## CsBrF6 (space group R-3m)
HSE06 results
volume: 19.9 Å³ per atom
measured: CsBrF6 (R-3): volume 17.48 Å³/atom (diffraction)

## TiNi2Si6 (space group P-3m1), -3% biaxial strain in the (0001) plane
r2SCAN results
lattice constant a: 3.585 Å
lattice constant c: 10.89 Å
density: 4.574 g/cm³
mean distance to the nearest neighbour: 2.322 Å
shortest distance from Ti to its first shell of neighbours: 2.565 Å
longest distance from Ti to its first shell of neighbours: 2.756 Å

## Sc₅Al₃ intermetallic (space group No. 123)
MACE-MPA-0 (machine-learned potential) results
lowest optical phonon at the zone centre (negative if imaginary): 82.76 cm⁻¹

## D022-TiNi₃
PBEsol results
density: 8.214 g/cm³
mean distance to the nearest neighbour: 2.509 Å
lattice constant a: 3.548 Å
lattice constant c: 7.193 Å
mean distance from the Ti site to its 12 nearest neighbours: 2.520 Å